Simulation summary

Q: What does r2SCAN give for ScInGa₂O₆ (No. 146) (-1.5% biaxial strain in the (0001) plane)?
A: The computed direct gap E_g,dir is 3.419 eV.

Task: estimate the PET-MAD-S 1.6 (machine-learned potential) result for a two-dimensional (2D) nanosheet of Al₂BN₃ (-1% biaxial strain in its plane).
Answer: energy relative to the unstrained structure 6.208 meV/atom and mean in-plane stress (σ_xx + σ_yy)/2 (negative in compression) -2.807 N/m

Experimentally, unstrained Se (trigonal, P3121) has a highest zone-centre phonon of 237 cm⁻¹ (A1 mode, Raman scattering).
Task: estimate the PBE+D3(BJ) result for Se (No. 152) (+1.5% biaxial strain in the (0001) plane, other dimensions held) (remark: without LO-TO splitting).
Answer: highest Γ-point phonon frequency 204 1/cm

Task: estimate the optB88-vdW result for 2H-WSSe (+1% biaxial strain in the (0001) plane).
Answer: electron effective mass m* 0.58 m_0

Q: What does PBE+D3 give for Li₂Ca₂Mg₂O₅ (No. 164)?
A: The cell volume per atom is 10.7 Å^3/atom.

Task: estimate the PET-OMAD-S (machine-learned potential) result for SnGe2C (P-6m2).
Answer: formation energy 0.45 eV/atom

Task: estimate the PBE0+D3(BJ) result for TaVO₅ (No. 31).
Answer: computed direct gap E_g,dir 4.122 eV

Task: estimate the PBEsol result for NaReO4 (I41/a).
Answer: electron effective mass m* 3.26 m_0

Q: What does HSE06@PBE give for HfSnGe2O8 (Cmm2) (+1.5% biaxial strain in the (001) plane)?
A: The computed bandgap is 3.44 eV.

Q: What does PET-OMAD-S (machine-learned potential) give for Mg₂GeO₂Se₂ (No. 8) (-1.5% uniaxial strain along [010])?
A: The energy relative to the unstrained structure is 1.016 meV/atom and the longitudinal stress in uniaxial tension (+) or compression (−) is -1.138 GPa.

Task: estimate the rev-vdW-DF2 result for W4S7Se (P3m1).
Answer: cell volume per atom 18.3 Å^3/atom

In the lab, AgTaO3 (R3c) shows a volume of 12.10 Å³/atom (diffraction).
Q: What does CHGNet 0.3.0 (machine-learned potential) give for AgTaO₃ (No. 167)?
A: The cell volume per atom is 12.5 Å^3/atom.

Q: What does PBE give for MgCd3S2Te2 (P3m1) (remark: doubtful: the gap is so narrow that the bands may be inverted)?
A: The electron effective mass m* is 0.08 m_0.

Task: estimate the PBE0 result for SnTi2O6 (C222) (on the lattice of GeTi2O6).
Answer: computed bandgap 6.12 eV

Q: What does PBE give for AuTe₂Cl (No. 63) (+1% uniaxial strain along [100], other dimensions held)?
A: The mean distance to the closest neighbouring atom is 2.854 Å, the shortest Cl–neighbor distance in the first coordination shell is 3.241 Å and the maximum first-shell Cl–neighbour separation r_max is 3.674 Å.

Q: What does PBEsol give for Fe₂Mn₃Ni₃ (No. 115) (on the lattice of Fe2Pt3Ni3)?
A: The net magnetization is 2.23 μB per atom.